Formula; Space group; System; Theory; Remark; Highest phonon wavenumber at q = 0 (without LO–TO splitting) [1/cm]; experiment
HfZrSiN3; P3m1; -; SevenNet-l3i5 (machine-learned potential); without LO-TO splitting; 724; -
In5PAs4; I-4; +2% biaxial strain in the (001) plane; GFN1-xTB (tight binding); without LO-TO splitting; 321; -
tetragonal GaCuNiTi; P4mm; -; MACE-MPA-0 (machine-learned potential); without LO-TO splitting; 227; -
trigonal GaIn₂As₂Sb; P-3m1; -; MACE-MPA-0 (machine-learned potential); without LO-TO splitting; 124; -
cubic MgRbF₃; -; -; LDA+U; without LO-TO splitting; 455; -
GaAlAsSb; R3m; -1% biaxial strain in the (10-10) plane; PET-MAD-S 1.6 (machine-learned potential); without LO-TO splitting; 336; -
orthorhombic Zn₂SbTaAs₄; Pmm2; -; MACE-MPA-0 (machine-learned potential); without LO-TO splitting; 221; -
BaSr2Hf3O9; P-3m1; -; PBE; without LO-TO splitting; 797; -
trigonal LiBSe₂; P3m1; +3% biaxial strain in the (0001) plane, other dimensions held; MACE-MPA-0 (machine-learned potential); without LO-TO splitting; 642; -
monoclinic Ge₂Si; C2/m; -; PET-MAD-S 1.6 (machine-learned potential); without LO-TO splitting; 457; -
hexagonal diamond Si; -; +1.2% uniaxial strain along [1-100]; modified Tersoff (force field); without LO-TO splitting; 620; unstrained Si (4-layer polytype, P63/mmc): highest zone-centre phonon 516 cm⁻¹ (powder, Raman at room temperature)
monoclinic SnCdO₃; C2/m; -; PBEsol; without LO-TO splitting; 687; -
Ga3BP3Sb; Pmm2; -; PET-OMAD-S (machine-learned potential); without LO-TO splitting; 576; -
orthorhombic TiO₂; Pnma; +2.25% shear strain between [100] and [001]; PET-OMat-S (machine-learned potential); without LO-TO splitting; 977; unstrained TiO2 (rutile, P42/mnm): highest zone-centre phonon 826 cm⁻¹ (Raman-active B2g mode)
D022 Al₃Nb; -; +2.25% biaxial strain in the (001) plane, other dimensions held; PBEsol; without LO-TO splitting; 326; -
beta-SnSe; -; -1% biaxial strain in the (010) plane; LDA; without LO-TO splitting; 162; -
tetragonal SnS₂; I-42d; +1.2% biaxial strain in the (001) plane; PBE; without LO-TO splitting; 339; unstrained SnS2 (P-3m1): highest zone-centre phonon 339 cm⁻¹ (single crystal, room-temperature far-infrared reflectivity)
cubic TaTiBa₂O₆; Fm-3m; -; MACE-MPA-0 (machine-learned potential); without LO-TO splitting; 625; -
TaS2; -; sheet, -2% biaxial strain in its plane; PET-OMat-S (machine-learned potential); without LO-TO splitting; 399; -
Ba3ZrTi2S9; P4mm; -; SevenNet-l3i5 (machine-learned potential); without LO-TO splitting; 414; -
wurtzite AlN; P63mc; -; r2SCAN; without LO-TO splitting; 743; AlN (F-43m): highest zone-centre phonon 646 cm⁻¹ (film, infrared spectroscopic ellipsometry)
wurtzite MgS; P6₃mc; -; PBEsol; without LO-TO splitting; 337; MgS (Fm-3m): highest zone-centre phonon 240 cm⁻¹ (infrared spectroscopy)
orthorhombic SnZnCdO₄; Pmc2₁; -; MACE-MPA-0+D3(BJ) (machine-learned potential); "doubtful: it relaxed to a cell whose proportions differ from the given one's by over 8%; without LO-TO splitting"; 629; -
orthorhombic NbZrC₂; Pmmn; -; MACE-MPA-0 (machine-learned potential); without LO-TO splitting; 639; -
hexagonal BN; -; -2.4% uniaxial strain along [11-20]; GFN1-xTB (tight binding); without LO-TO splitting; 1320; unstrained BN (hexagonal, AA' stacking, P63/mmc): highest zone-centre phonon 1367 cm⁻¹ (infrared spectroscopy)
rhombohedral PbRu₄Si₃; R3; -; MACE-MPA-0 (machine-learned potential); without LO-TO splitting; 395; -
hexagonal PbInLi₂; P6₃/mmc; -; PET-OMat-S (machine-learned potential); without LO-TO splitting; 320; -
α-Sb₂O₃; -; -; rev-vdW-DF2; without LO-TO splitting; 677; Sb2O3 (Pccn): highest zone-centre phonon 683.3 cm⁻¹ (powder, Raman)
tetragonal ZrGeO₄; I-4m2; -; r2SCAN+rVV10; without LO-TO splitting; 742; ZrGeO4 (I41/a): highest zone-centre phonon 802 cm⁻¹ (powder, Raman spectroscopy)
rhombohedral Cu₂ClI; R-3m; -; MACE-MPA-0 (machine-learned potential); without LO-TO splitting; 153; -
SrHfO3; R3m; at 20 GPa; SevenNet-l3i5 (machine-learned potential); without LO-TO splitting; 701; -
half-Heusler SnPtZr; -; -; PBE; without LO-TO splitting; 183; -